Formula & Space group & System & Theory & Remark & Result & measured \\
\hline
Sr$_{3}$V$_{2}$O$_{8}$ & C2 & - & BLYP & doubtful & CBM effective mass 2.09 m0 & - \\
SnAt$_{2}$ & P6$_{3}$mc & 2D form, 1 layer thick & TASK & - & CBM effective mass 0.24 m0 & - \\
FrNa$_{2}$Cu$_{3}$P$_{2}$ & R$\bar{3}$m & barium replacing francium (BaFr), on 1 of 4 sublattice sites & DFT-HSE06 & - & calculated maximum bandgap in the neighbourhood of the Fermi energy 0.923 eV; calculated energy gap between occupied and unoccupied states 0.000 eV & - \\
PdNi$_{2}$P(001) surface & Cmcm & thickness t = 9.7 Å & DFT-PBEsol & - & surface formation energy 2.18 J/m2 & - \\
2×2×2 charge-density-wave TiSe$_{2}$ & - & 2D form, 2 layers thick & HSE06+D3(BJ) & - & IP 5.54 eV & - \\
AgGaGeSe$_{4}$ & I$\bar{4}$ & neutral vacant silver site (VAg), 56-site supercell & DFT-HSE06 & - & calculated maximum bandgap in the neighbourhood of the Fermi energy 2.216 eV; calculated energy gap between occupied and unoccupied states 0.000 eV & undoped Ag0.5Ga0.5Ge0.5Se2 (alloy, I-42d): band gap 1.86 eV \\
CeZn$_{2}$Al$_{2}$(100) surface & I4/mmm & thickness t = 4.2 Å & DFT-PBEsol & doubtful: the average over energy may be far from the value at the Fermi level itself, and can even change the other way & DOS near E$_{F}$ (about ±0.2 eV) 2.182 states/eV per atom & - \\
BaAg$_{4}$Zn$_{4}$(101) surface & I4/m & thickness t = 8.1 Å & SG4 & doubtful: it includes the strain energy of another functional's geometry & surface formation energy 0.90 J/m2 & - \\
LiScPdSn(110) surface & F$\bar{4}$3m & thickness t = 9.1 Å & DFT-r2SCAN & - & calculated band gap 0.00 eV & - \\
Pd$_{2}$AsTe & P2$_{1}$/c & germanium replacing arsenic (GeAs), on 1 of 8 sublattice sites & DFT-PBEsol & - & substitution energy -0.31 eV & - \\
Ti$_{3}$Ga & Pm$\bar{3}$n & neutral vacant gallium site (VGa), 32-site supercell & r²SCAN+SOC & - & DOS near E$_{F}$ (about ±0.4 eV) 1.267 states/eV per atom & - \\
Nb$_{2}$Fe$_{3}$Co & P6$_{3}$/mmc & - & BEEF-vdW & - & DOS near E$_{F}$ (about ±0.4 eV) 1.387 states/eV per atom; electron spin polarization in an energy window around E$_{F}$ -9.43 %; maximum local spin moment 1.785 Bohr magnetons & - \\
Si & Ia-3 & Ge substituting for Si, 1 in 64 & DFT-HSE06 & doubtful & calculated energy gap between occupied and unoccupied states 0.102 eV & - \\
VNi & P4/mmm & - & PET-OMat-S (machine-learned potential) & without LO-TO splitting & top zone-centre optical mode 276 cm⁻¹ & - \\
Nb4Pt5Ge5 & C2 & - & DD-r²SCANH & - & calculated maximum bandgap in the neighbourhood of the Fermi energy 1.174 eV; calculated energy gap between occupied and unoccupied states 1.174 eV & - \\
Cr3Si-type Mo$_{3}$Sn & - & gallium replacing tin (GaSn), on 1 of 8 sublattice sites & DFT-PBEsol & - & DOS near E$_{F}$ (about ±0.4 eV) 0.561 states/eV per atom & - \\
Ni$_{6}$Co$_{5}$Al & Immm & - & MACE-MPA-0 (machine-learned potential) & - & ΔH$_{f}$ -0.10 eV per atom & - \\
Hf$_{2}$Al$_{2}$Si$_{2}$C$_{5}$ & R3m & neutral silicon antisite on the aluminum site (SiAl) (3-fold site), 44-site supercell & DFT-r2SCAN & - & DOS near E$_{F}$ (about ±0.4 eV) 0.172 states/eV per atom & - \\
LaY$_{2}$Ni$_{4}$Zn$_{2}$(010) surface & C2/m & thickness t = 6.2 Å & DFT-HSE06 & - & DOS near E$_{F}$ (about ±0.2 eV) 0.510 states/eV per atom & - \\
tolovkite (IrSbS) & - & - & revM11 & - & calculated band gap 7.18 eV & - \\
Hf$_{2}$TaGe$_{6}$(001) surface & C222 & thickness t = 6.9 Å & DFT-HSE06 & - & work function Φ 4.06 eV & - \\
FeCo$_{4}$Ni$_{7}$(001) surface & P$\bar{1}$ & thickness t = 12.0 Å & BEEF-vdW & - & net magnetic moment μ 1.16 μB/atom & - \\
Mo2Si3C5 & Imm2 & (010) surface, 15.3 Å film & DFT (LDA) & doubtful: it includes the strain energy of another functional's geometry & surface formation energy 1.77 J/m2 & - \\
NbVMoSi$_{2}$ & Cmmm & - & DFT-r2SCAN & - & mean atomic volume 14.4 Å³ per atom & - \\
AuBi(110) surface & Fm$\bar{3}$m & thickness t = 6.2 Å & r²SCAN+SOC & doubtful & DOS near E$_{F}$ (about ±0.2 eV) 0.438 states/eV per atom & - \\
In$_{3}$GaSc$_{2}$P$_{6}$ & C222 & - & DFT-HSE06 & - & mean atomic volume 24.9 Å³ per atom & - \\
PdPtSe4 & P21/c & - & MACE-MPA-0 (machine-learned potential) & - & bulk modulus K 80 GPa & - \\
SrCaNCl(11$\bar{2}$0) surface & R3m & thickness t = 7.5 Å & DFT-r2SCAN & - & IP 2.64 eV & - \\
MgB$_{4}$ & Pnma & silver replacing magnesium (AgMg), on 1 of 8 sublattice sites & DFT-r2SCAN & - & substitution energy 2.39 eV & - \\
K$_{2}$CdCl$_{4}$(100) surface & C2/m & thickness t = 22.9 Å & DFT-r2SCAN & - & IP 6.40 eV & - \\
Au$_{4}$InSi & P$\bar{1}$ & - & DFT-r2SCAN & - & DOS near E$_{F}$ (about ±0.4 eV) 0.291 states/eV per atom & - \\
CaInClBr2 & Cmcm & - & DFT (LDA) & - & calculated maximum bandgap in the neighbourhood of the Fermi energy 2.902 eV; calculated energy gap between occupied and unoccupied states 2.902 eV & - \\